compound, symmetry, case, functional, remark, result, expt.
GaSbO₃, "R3m, rhombohedral", under 1.5 GPa pressure, r2SCAN, -, total (electronic + ionic) dielectric constant 14.4, -
ZrSiC₂, "P6₃mc, hexagonal", -, LDA, -, reciprocal of the direction-averaged inverse hole effective mass 0.772 mₑ, -
BiIn2SbTe6, Cm, +4.5% shear strain between [100] and [010], r2SCAN+D3(BJ)+SOC, "doubtful: the k-mesh, or the interpolation on it, may be too coarse", density of states within about 0.2 eV of the Fermi energy 0.087 states/eV per atom, -
MgZrZn₂, "Amm2, orthorhombic", -, HSE06, -, calculated band gap Eg 0.00 eV, -
1T-silicon ditelluride, "P3̄m1, trigonal", uniaxial strain ∥ [112̄0]: -2%, r2SCAN+D3(BJ), -, length of lattice vector a 3.795 angstrom; lattice parameter c 6.748 angstrom; volumetric mass density 5.682 g/cm^3; average nearest-neighbor distance 2.696 angstrom; shortest Si–neighbor distance in the first coordination shell 2.696 angstrom; longest Si–neighbour distance in the first coordination sphere 2.721 angstrom, unstrained SiTe2 (phase not stated): density 4.39 g/cm³
NO₂ (nitrogen dioxide), "P1̄, triclinic", under 4 GPa pressure, HSE06+D3, -, atomic volume 10.9 Å³ per atom, "NO2 (P21/c) at ambient pressure: volume 13.54 Å³/atom (228 K, diffraction)"
cubic gallium nitride, -, (110)-plane biaxial strain: +2.4%, HSE06, -, calculated minimum direct band gap 2.611 eV, "unstrained GaN (zincblende, F-43m): band gap 3.3 eV (low temperature)"
ordered HfS₀.₅SeTe₀.₅, "P3m1, trigonal", -, rev-vdW-DF2, without LO-TO splitting, ω_max(Γ) 292 cm^-1, -
TiTaNbC₃, "P4mm, tetragonal", using the VTaNbC₃ cell parameters, r2SCAN, -, density of states within about 0.4 eV of the Fermi energy 0.291 states/eV per atom, -
Ba₂TiS₂Te₂, "I4/mmm, tetragonal", -, SevenNet-l3i5 (machine-learned potential), -, heat of formation -1.64 eV/atom, -
Cu₄As, "I4/m, tetragonal", uniaxial strain ∥ [110]: +1.2%, r2SCAN, -, "density of states within about 0.2 eV of the Fermi energy 0.289 states/eV per atom; elastic strain energy 0.523 meV/atom; uniaxial stress (+ tensile, − compressive) 1.054 GPa", -
ordered In₀.₅Ga₀.₅As₀.₂₅Sb₀.₂₅P₀.₅, "Pm, monoclinic", under 1 GPa pressure, PET-OMAD-S (machine-learned potential), -, atomic volume 24.9 Å³ per atom, -
NaLiTeO4, I-4, -, HSE06, -, calculated minimum direct band gap 5.036 eV, -
PbCl₄ (lead tetrachloride), "C2/c, monoclinic", -, LDA+SOC, without LO-TO splitting, ω_max(Γ) 331 cm^-1, -
V4NbSi4, I4/m, -, PBEsol, -, wavenumber of the lowest-lying optical phonon at the Brillouin zone centre (negative if imaginary) -174.6 cm^-1, -
Ti₄MoIr₃, "P4/mmm, tetragonal", -, SevenNet-l3i5 (machine-learned potential), -, heat of formation -0.75 eV/atom, -
CsIS3, R3m, -, DD-r2SCANH, -, calculated band gap Eg 2.05 eV, -
Cs₂RbWF₆, "Fm3̄m, cubic", -, r2SCAN+D3(BJ), -, atomic volume 20.4 Å³ per atom, -
Au₃CuCl₄, "I4̄2m, tetragonal", -, AM05, doubtful: it includes the strain energy of another functional's geometry, heat of formation 0.11 eV/atom, -
ordered PbSe₀.₅Te₀.₅, "P4/nmm, tetragonal", (001)-plane biaxial strain: +0.8%, PBEsol, -, elastic strain energy 1.664 meV/atom; avg. in-plane stress (+ = tension) 1.050 GPa, -
InAl₂NP₂, "Imm2, orthorhombic", under 8 GPa pressure, r2SCAN, -, wavenumber of the lowest-lying optical phonon at the Brillouin zone centre (negative if imaginary) 131.1 cm^-1; isotropic average of the lattice thermal conductivity tensor at 300 K 36.22 W/m-K; average κL at 300 K (isotopically pure) 36.33 W/m-K, -
MoAu₂, "Fd3̄m, cubic", -, WC, -, heat of formation 0.71 eV/atom, -
LiAlI4, I-4, -, HSE06, -, wavenumber of the lowest-lying optical phonon at the Brillouin zone centre (negative if imaginary) 25.38 cm^-1, -
Ti₆InPb, "Pm3̄, cubic", -, PBEsol, -, heat of formation -0.15 eV/atom, -
CsLiSnF₆, "P312, trigonal", -, SevenNet-0 (machine-learned potential), -, wavenumber of the lowest-lying optical phonon at the Brillouin zone centre (negative if imaginary) 45.83 cm^-1, -
BaSrZr2O6, R3, -, rigid-ion Morse (force field), -, compression modulus 108 GPa, -
Ta₂V₂WCr, "P4mm, tetragonal", -, LDA, -, density of states within about 0.4 eV of the Fermi energy 1.071 states/eV per atom, -
K₂YBiS₄, "P2/m, monoclinic", uniaxial strain ∥ [100]: +2.25%, PBEsol, -, atomic volume 26.1 Å³ per atom, -
MgZrTiO5, Cmc21, at 2 GPa, r2SCAN, -, calculated band gap Eg 3.76 eV, -
ordered Sc₀.₂₅In₀.₂₅Ga₀.₅N, "C2/m, monoclinic", -, r2SCAN, -, mean distance between the gallium site and the 6 closest atoms 2.151 angstrom, -
Fe₃Ti₂Si, "P3̄m1, trigonal", -, LDA, -, atomic volume 11.3 Å³ per atom, -
RbLiTeBr6, P312, on the lattice of RbLiTeCl6, r2SCAN, -, calculated minimum direct band gap 2.728 eV, -